formula  space group  case  method  remark  result  experiment
PrMnSi  P4/nmm  on the lattice of PrRhSi  DFT-HSE06  -  density of electronic states g(E) within roughly 0.2 eV on either side of the Fermi level 0.447 states/eV per atom; spin polarization P close to the Fermi level -42.63 %; maximum atom-resolved spin moment 3.536 μB  unstrained PrMnSi (Pmmn): ordered moment = 2.86 μB (for Mn, 2 K, neutron powder diffraction)
SrGa2O4  P21  -  DFT-r2SCAN  -  average Ga-site bond length (4 nearest neighbors) 1.843 Å  -
Y3ScO6  R-3  -2% uniaxial strain along [11-20]  DFT-r2SCAN  -  static ε$_{r}$ 12.8  -
La$_{4}$YBiO$_{6}$ (lanthanum yttrium bismuth oxide)  C2/m  -  DFT-PBEsol  doubtful: the cell and its end members may not have kept one structure  La$_{2}$YO$_{3}$–La$_{2}$BiO$_{3}$ mixing energy (P$\bar{3}$m1 endmembers as reference) 58.41 meV per atom  -
Ti$_{2}$V$_{3}$C$_{4}$ (titanium vanadium carbide)  C2/m  at a pressure of 8 GPa  DFT-r2SCAN  -  lattice constant a 9.695 Å; unit-cell parameter b 2.929 Å; length of lattice vector c 7.187 Å; density ρ 5.505 g cm⁻³; ⟨d$_{NN}$⟩ 2.009 Å; smallest first-neighbour distance of carbon 1.961 Å  -
Ir2CuAl6  P-3m1  -  DFT-r2SCAN  -  electron-phonon resistivity at 300 K 14.3 uOhm cm  -
intermetallic NiIn$_{2}$  P4/mmm  -  r²SCAN+rVV10  -  formation energy -0.13 eV per atom  -
Cs$_{2}$KIn$_{2}$I$_{5}$ (cesium potassium indium iodide)  C2/m  -  PET-MAD-S 1.6 (machine-learned potential)  -  G$_{H}$ 4.75 GPa; aggregate Young's modulus Y (VRH) 12.26 GPa; highest zone-center phonon frequency of the computed cell 109.1 cm⁻¹; Cs$_{3}$In$_{2}$I$_{5}$–K$_{3}$In$_{2}$I$_{5}$ mixing energy (C2/m endmembers as reference) 1.660 meV per atom; Poisson's ratio from the Hill-averaged bulk and shear moduli 0.291; speed of sound (longitudinal, polycrystalline) 2.006 km/s  -
Cu$_{3}$TaS$_{2}$Te$_{2}$  Cmm2  -  PET-OMAD-S (machine-learned potential)  -  formation energy -0.42 eV per atom  -
In$_{4}$BP$_{2}$As$_{3}$  R3m  -  PET-OMat-S (machine-learned potential)  -  bulk modulus 58 GPa  -
PbCd2SeTe2  Cm  -  DFT (LDA)  doubtful: it relaxed to a cell whose proportions differ from the given one's by over 8%  lowest optical-branch frequency at the BZ center (negative for an imaginary mode) 24.51 cm⁻¹  -
Ba$_{2}$PI  R$\bar{3}$m  -  PET-OMat-S (machine-learned potential)  -  bulk modulus 24 GPa  -